First-principles data

crystal & space group & system & functional & average volume per atom [Å^3/atom] & experiment \\
\hline
MoCr7 & I4/mmm, #139 & (001) plane strained biaxially by -2% & DFT-HSE06 & 11.4 & - \\
Cd5S3SeTe & Imm2 & - & Stillinger-Weber (force field) & 27.0 & - \\
Bi2PS & R-3m & - & MS-B86bl & 25.0 & - \\
NaLuO2 & P63/mmc & - & BEEF-vdW & 13.8 & - \\
TiNiSi & P4/nmm, #129 & - & rMS-RPBEl & 13.3 & TiNiSi (Pnma): volume 13.19 Å³/atom (diffraction) \\
CdZn2PBr3 & Pm, #6 & - & optPBE-vdW & 28.7 & - \\
TiTa3 & P4/nmm, #129 & - & DFT-PBEsol & 17.4 & - \\
ordered Zn0.5Cd0.5Ti2O5 & Amm2, #38 & - & DFT-PBEsol & 13.8 & - \\
ordered Ga0.8In0.2 & C2/m, #12 & - & OFR2 & 20.4 & - \\
hexagonal close-packed Ti & - & (10-10) plane strained biaxially by -2.4% & EAM (force field) & 17.2 & unstrained Ti (P63/mmc): volume 17.66 Å³/atom (diffraction) \\
ordered YSc0.5In0.5N2 & P4/mmm, #123 & (001) plane strained biaxially by +1.5% & vdW-DF3-opt1 & 13.6 & - \\
ordered Cd0.2Zn0.8Te & Imm2, #44 & - & DFT-PBEsol & 29.1 & - \\
Zr2ZnC & P6_3/mmc, #194 & - & optB86b-vdW & 16.9 & - \\
BaSrZn2SiAl & P3m1, #156 & - & DFT-HSE06 & 27.4 & - \\
Cd2GeSiP4 & I-4 & at 3 GPa & PET-OMat-S (machine-learned potential) & 21.5 & - \\
ordered W0.4Mo0.6N & P-6m2, #187 & - & DFT-PBEsol & 10.0 & - \\
ordered GaP0.4As0.4Sb0.2 & R3m, #160 & - & r2SCANh & 22.7 & - \\
Hg2Mg4SeTe5 & P3m1 & +1.6% uniaxial strain along [11-20] & DFT-r2SCAN & 33.4 & - \\
Ta3Nb3Mo2WMn3 & Imm2, #44 & - & r2SCAN+rVV10 & 15.4 & - \\
IrAg2In3 & P2/m & - & DFT-PBEsol & 18.6 & - \\
Cu2SnTe3 & Imm2, #44 & (001) plane strained biaxially by -1.6% & DFT-HSE06 & 28.6 & - \\
ordered In0.2Ga0.8P0.8Sb0.2 & Cm, #8 & - & PET-OMAD-S (machine-learned potential) & 22.6 & - \\
InGa5Se5S & Cm, #8 & at 4 gigapascals & HSE06+D3(BJ) & 21.9 & - \\
GaB4P4Sb & Imm2, #44 & - & DFT-PBEsol & 14.2 & - \\
CaZn2Al2 & I4/mmm, #139 & - & WC & 18.9 & - \\
Ca2OTe & P4/nmm, #129 & - & PET-OMAD-S (machine-learned potential) & 22.2 & - \\
CdSiP2 & I-42d & +2% biaxial strain in the (100) plane & DFT-PBEsol & 21.3 & - \\
Co2Ni3Ag & P4/mmm & +0.75% biaxial strain in the (001) plane & DFT-r2SCAN & 11.8 & - \\
ScTl2InCl6 & R3 & - & AM05 & 31.9 & - \\
AgGeSiAs3 & P1 & - & SG4 & 22.7 & - \\
Zn6S3Se2Te & P3m1, #156 & (0001) plane strained biaxially by -0.75% & SevenNet-l3i5+D3(BJ) (machine-learned potential) & 21.8 & - \\
BeCd2O3 & Imm2, #44 & - & MACE-MPA-0+D3(BJ) (machine-learned potential) & 12.5 & - \\